Simulation summary

HSE06 run on L11 NiCu (remark: doubtful) finished: cell volume per atom = 11.8 Å^3/atom
LDA run on In4Se3S in R3m finished: cell volume per atom = 27.4 Å^3/atom
MACE-MPA-0 (machine-learned potential) run on sodium zinc arsenide (NaZnAs) in P-6m2, #187 finished: cell volume per atom = 23.6 Å^3/atom
LAK run on YSeF in P-6m2, #187 finished: cell volume per atom = 18.8 Å^3/atom [expt.: YSeF (Pnma): volume = 21.28 Å³/atom (diffraction)]
r2SCAN run on sodium copper niobium sulfide (Na2CuNbS4) in I-42m, #121 finished: cell volume per atom = 23.9 Å^3/atom
r2SCAN run on francium palladium platinum hydride (Fr2PdPtH4) in Amm2, #38 finished: cell volume per atom = 23.0 Å^3/atom
r²SCAN-L run on chromium silicide (Cr3Si) in Fm-3m, #225, +1.6% uniaxial strain along [001] (remark: doubtful) finished: cell volume per atom = 11.8 Å^3/atom [expt.: unstrained Cr3Si (Pm-3n): volume = 11.81 Å³/atom (diffraction)]
PBEsol run on In4Sb3P in P-43m finished: cell volume per atom = 32.1 Å^3/atom